[r2SCAN meta-GGA] Bi₂Sb₂SiO₈ (Pcca): modulus of elasticity in shear = 35 GPa, modulus of elasticity = 87 GPa
[DFT (PBEsol)] CsCl-type ScPt: ΔEf = -1.21 eV atom⁻¹ [experiment: formation enthalpy = -209.6 kJ/mol]